Computed values

Cs2WO3S (space group P-3) by HSE -> computed band-gap energy 4.40 eV
platinum aluminum oxide (Pt5Al2O4) (space group P3m1) by r²SCAN -> net spin moment 0.00 μB/atom
Os4AlSi3 (space group R3), (12-32) surface by r²SCAN -> surface energy 2.67 J/m^2
lead molybdenum oxide (Pb2MoO4) (space group P-421c) by r2SCAN+U -> bulk elastic modulus 43 GPa
magnesium beryllium telluride (MgBeTe2) (space group I-42d) by r2SCAN+rVV10 -> average sound velocity vm 2.53 km/s, fastest elastic wave speed in any crystal direction 4.51 km/s, minimum acoustic velocity v_min over all propagation directions 1.79 km/s, polycrystalline acoustic impedance 18.5 MRayl, amorphous limit of the lattice thermal conductivity at room temperature from the Cahill model 0.51 W/m-K
orthorhombic lithium titanyl phosphate by r2SCAN+rVV10 -> ρ_calc 3.26 g/cc, formation energy ΔEcp relative to the most competing phases -16 meV atom⁻¹, E_coh 5.92 eV per atom
terbium copper telluride (TbCuTe2) (space group P3m1) by the Hubbard-I limit (on PBEsol, with multiplets scaled to measurement) -> valence of the f ion in the Hubbard-I limit 3, valence-band-to-f charge-transfer energy in the Hubbard-I approximation 3.4 eV
Hf12Mg3YC4N12 (space group R-3m) by r2SCAN, for the best-conducting or the mean polarisation -> ħω_p of the lowest plasmon (most conductive polarisation or polarisation average) 2.00 eV